MgZnO2 (P3m1), neutral Zn vacancy (site 2 of 3), 36-atom cell, from the pure elements by GGA-PBEsol -> E$_{f}$ 5.62 eV
intermetallic AgAl (P3m1, #156), Li-for-Ag substitution (site 1 of 4), 1 in every 16 substituted by GGA-PBEsol (remark: doubtful) -> energy of substitution -0.52 eV
NbFeSb (F-43m), (110) surface, 4.2 Å film by r²SCAN (remark: doubtful) -> specific surface energy 1.98 J m-2
Zr2Ti2CrN5 (Immm) by r²SCAN -> computed bandgap 0.00 eV
chalcopyrite Ga$_{0.5}$Al$_{0.5}$P, (1 1 0)-oriented surface, 7.7 Å thin film by GGA-PBE -> ionization potential 5.59 eV
tetragonal scheelite bismuth orthovanadate, (0 0 1)-oriented surface, 5.8 Å thin film by r²SCAN -> ionization potential 7.59 eV
Ge$_{6}$S$_{2}$SeTe$_{3}$ (P1, #1), neutral vacancy on the S sublattice (site 1 of 2), 24-atom cell, μ$_{i}$ = μ$_{i}$(pure element) by GGA-PBEsol -> E$_{f}$ 2.25 eV
TlGaGe$_{2}$Te$_{2}$ (R3m, #160), nanosheet, 2L by r²SCAN+rVV10 (remark: doubtful) -> E$_{vac}$ − E$_{F}$ 5.25 eV
Y2BNBr2, P substituting for N in a sheet, 1 in 4 by GGA-PBE -> D(E) averaged from about 0.4 eV below to about 0.4 eV above E$_{F}$ 0.220 states/eV per atom
tantalum(V) oxide (Cmmm, #65), (0 1 0)-oriented surface, 13.0 Å thin film by r²SCAN -> ionization potential 5.87 eV
rock-salt BaS (Fm-3m), (110) surface, 20.2 Å film by PBE+D3(BJ) -> computed bandgap 1.68 eV; vs experiment: bulk BaS (Fm-3m): band gap = 3.88 eV
L10-ordered MnGa, (1 1 0)-oriented surface, 3.8 Å thin film by GGA-PBE -> specific surface energy 1.37 J m-2
ordered W$_{0.5}$Mo$_{0.5}$Te$_{2}$ (C2/m, #12), nanosheet, 2L by r²SCAN -> ionization potential 4.86 eV
In$_{3}$NAs$_{2}$ (I$\bar{4}$m2, #119), (1 0 0)-oriented surface, 6.1 Å thin film by r²SCAN -> E$_{vac}$ − E$_{F}$ 4.71 eV
SnGe (F-43m) by GGA-PBE -> D(E) averaged from about 0.4 eV below to about 0.4 eV above E$_{F}$ 0.082 states/eV per atom
WC-type tantalum monocarbide, (11$\bar{2}$0)-oriented surface, 6.0 Å thin film by DFT-LDA -> E$_{vac}$ − E$_{F}$ 4.20 eV; vs experiment: TaC (Fm-3m): work function = 3.8 eV
intermetallic FeCoPt (P3m1, #156), (11$\bar{2}$0)-oriented surface, 5.3 Å thin film by GGA-PBEsol -> E$_{vac}$ − E$_{F}$ 4.74 eV
titanium zirconium nitride TiZr$_{2}$N$_{3}$ (P$\bar{3}$m1, #164), neutral vacancy on the N sublattice (next to 6 Zr), 24-atom cell, μ$_{i}$ = μ$_{i}$(pure element) by GGA-PBE -> E$_{f}$ 3.21 eV
zirconium diarsenide (Pnma, #62), (0 0 1)-oriented surface, 9.0 Å thin film by GGA-PBEsol -> E$_{vac}$ − E$_{F}$ 4.33 eV
iridium copper germanide IrCuGe$_{2}$ (Pnnm, #58), (0 1 0)-oriented surface, 13.1 Å thin film by GGA-PBEsol -> average nearest-neighbour interatomic distance 2.451 Å, film thickness measured between the outermost atomic centers 11.71 Å, shortest interatomic distance d$_{min}$ 2.388 Å
palladium nickel silicide PdNiSi$_{2}$ (Pmm2, #25), (1 1 0)-oriented surface, 6.8 Å thin film by MACE-MPA-0 (machine-learned potential) -> specific surface energy 0.88 J m-2
intermetallic K$_{2}$Hg$_{7}$ (P$\bar{3}$m1, #164) by optB86b-vdW -> formation energy from the elements -0.23 eV atom⁻¹
MgZnSSe (P3m1, #156) by DFT-LDA -> cell volume per atom 22.0 A^3/atom
CuAu-I ordered In$_{0.5}$Ga$_{0.5}$As, neutral vacancy on the In sublattice, calculated in a cell of 32 atoms by GGA-PBEsol -> average outward breathing displacement of the defect's nearest neighbours -0.368 Å, maximum change in position of a host atom 0.408 Å